DFT results

## BaPd2PSb (space group P4mm)
GGA-PBEsol results
remark: doubtful
density of states N(E) averaged over approximately E_F ± 0.4 eV: 0.428 states/eV per atom

## TiAu4 (space group I4/m)
LDA results
density of states N(E) averaged over approximately E_F ± 0.2 eV: 0.721 states/eV per atom

## Hf4Zr4C3N5 (space group P1), V_C^{×} center (next to 3 Hf and 3 Zr), 32-atom cell, from the pure elements
GGA-PBEsol results
formation enthalpy: 1.52 eV

## rutile VO2 (space group P4_2/mnm), (100)-oriented surface, 6.9 Å film
GGA-PBE results
WF: 5.74 eV
experiment: VO2 (P21/c): work function = 4.81 eV

## ordered Mg0.5Hg0.5Se (space group P3m1), Mg_i^{×} center, 36-atom cell, from the pure elements
SevenNet-0+D3(BJ) (machine-learned potential) results
formation enthalpy: -0.81 eV

## SnSe2 (space group Fdd2)
r²SCAN results
mean atomic volume: 32.4 A^3/atom
experiment: SnSe2 (P-3m1): volume = 25.64 Å³/atom (diffraction)

## Si2GeSn (space group P3m1), neutral Si-on-Ge antisite, 36-atom cell, from the pure elements
GGA-PBEsol results
formation enthalpy: 0.04 eV

## NbP (space group I41md)
PET-MAD-S 1.6+D3(BJ) (machine-learned potential) results
mean atomic volume: 15.7 A^3/atom